With PET-OMat-S (machine-learned potential), we obtain for AgHgSI (space group Pmma) (+2.4% biaxial strain in the (001) plane, other dimensions held) a strain energy of 5.739 meV per atom and an average in-plane stress (σxx + σyy)/2 (tensile > 0) of 1.153 GPa.

With DFT-r2SCAN, we obtain for Y8C2BiSb3 (space group No. 38) a formation energy of -0.97 eV per atom.

With DFT-HSE06, we obtain for Sr2HgSn (space group P4/mmm) (P4/mmm order with 33% unlike pairs) a theoretical VBM–CBM gap of 0.00 eV.

With PET-OMat-S (machine-learned potential), we obtain for W2SSe3 (space group No. 25) (remark: doubtful: it includes the strain energy of another functional's geometry) a formation energy of -0.60 eV per atom.

Calculations on wurtzite InSb (space group P63mc) with DFT-PBEsol yield a volume of 34.6 Å^3/atom. When InSb (F-43m) is measured, the volume is 33.98 Å³/atom (diffraction).

Calculations on Cd3ZnSTeSe2 (space group Amm2) with DFT-r2SCAN yield a formation energy of -0.67 eV per atom.

With DFT-HSE06, we obtain for SrCaAu2Ga2 (space group No. 164) (-2% uniaxial strain parallel to [0001]) (remark: doubtful: the k-mesh, or the interpolation on it, may be too coarse) a D(E) averaged from about 0.2 eV below to about 0.2 eV above EF of 0.386 states/eV per atom.

Calculations on CuBGe4N4 (space group No. 215) with DFT-PBEsol yield a relative permittivity εr (electronic contribution, averaged over directions) of 8.752, a long-wavelength index of refraction (isotropic average) of 2.958 and a signed birefringence (nε − nω) of 0.000.

Calculations on V4CrCo3 (space group No. 123) (under biaxial strain of +2% in the (001) plane) with DFT-PBEsol yield a lattice strain perpendicular to the (001) planes of -2.231 %.

Calculations on Sn3Se2Te (space group No. 164) with optB88-vdW yield a lowest zone-center optical phonon frequency (negative if imaginary) of -38.37 cm⁻¹.

Calculations on CoCu11 (space group No. 12) (+4.5% biaxial (010) strain at constant perpendicular cell length) with MEAM (force field) yield a strain energy of 43.49 meV per atom and an average in-plane stress (σxx + σyy)/2 (tensile > 0) of 11.66 GPa.

With DFT-PBEsol, we obtain for InAlN2 (space group C2/m) a volume of 10.5 Å^3/atom.

Calculations on NbZrW2C4 (space group P2/m) with PET-OMAD-S (machine-learned potential) yield a B0 of 293 GPa.

Calculations on V4WIn3 (space group P4/mmm) with MACE-MPA-0 (machine-learned potential) yield a volume of 17.4 Å^3/atom.

With PET-OMat-S (machine-learned potential), we obtain for In3Al2N3P2 (space group No. 8) an elastic Debye temperature θD of 414.0 K.

Calculations on Mo2ZnC (space group No. 160) with GAM yield a D(E) averaged from about 0.2 eV below to about 0.2 eV above EF of 0.605 states/eV per atom and an avg. Fermi velocity vF of 3.833 10⁵ m/s.

With HISS, we obtain for InCrGaF6 (space group C2) a B0 of 30 GPa.

With r²SCAN-L, we obtain for Na4Si3Ge (space group No. 25) (under biaxial strain of -1% in the (010) plane) a D(E) averaged from about 0.2 eV below to about 0.2 eV above EF of 0.265 states/eV per atom.

Calculations on Cd3Zn2S4Se (space group No. 44) with SOGGA (remark: doubtful: it includes the strain energy of another functional's geometry) yield a formation energy of -0.46 eV per atom.

Calculations on SnS (space group No. 11) (under biaxial strain of +2% in the (001) plane) with rev-vdW-DF2 yield a volume of 25.0 Å^3/atom. Experimentally, unstrained SnS (Pnma) has a volume of 24.54 Å³/atom (diffraction).

Calculations on FeAgCu2 (space group I-4m2) with DFT (LDA) yield a D(E) averaged from about 0.2 eV below to about 0.2 eV above EF of 0.853 states/eV per atom, an avg. Fermi velocity vF of 2.877 10⁵ m/s, a spin polarisation of the electronic states near the Fermi level of -67.25 %, a G_Hill of 51.22 GPa, a modulus of elasticity (Hill average) of 139.9 GPa and a stiffness matrix element C11 of 203.2 GPa.

Calculations on Pb2SnSe3 (space group No. 164) with MACE-MPA-0 (machine-learned potential) yield a volume of 29.4 Å^3/atom.

Calculations on NaCaYF6 (space group No. 143) with DFT (LDA) (remark: doubtful: it includes the strain energy of another functional's geometry) yield a formation energy of -4.03 eV per atom.

With SCAN, we obtain for Rb2CuRhF6 (space group Fm-3m) a theoretical VBM–CBM gap of 0.96 eV.

With DFT-PBEsol, we obtain for Ti6NbAl5 (space group No. 10) a formation energy of -0.34 eV per atom.

With N12-SX, we obtain for CaTiO3 (space group No. 127) a theoretical VBM–CBM gap of 3.48 eV. Measurements on CaTiO3 (orthorhombic perovskite, Pnma) find a band gap of 3.62 eV (powder, 300 K, UV-vis diffuse reflectance).

Calculations on Cu2GaAlO4 (space group No. 164) with SevenNet-l3i5 (machine-learned potential) yield a volume of 10.8 Å^3/atom.

Calculations on UNi2Si2 (space group No. 129) with DFT-HSE06 (remark: doubtful: it includes the strain energy of another functional's geometry) yield a formation energy of -0.83 eV per atom.

Calculations on K2NaAg3C6 (space group No. 12) with DFT-PBEsol yield a formation energy of 0.46 eV per atom.

Calculations on HfZr2N (space group No. 65) with mBEEF yield a D(E) averaged from about 0.2 eV below to about 0.2 eV above EF of 0.471 states/eV per atom and an avg. Fermi velocity vF of 4.154 10⁵ m/s.

With mBEEF, we obtain for Zr2PtNi (space group No. 11) a theoretical VBM–CBM gap of 0.00 eV.

Calculations on Mg6GeO8 (space group No. 225) (+1.6% biaxial (001) strain at constant perpendicular cell length) with mTASK yield an electron effective mass of 0.42 mₑ.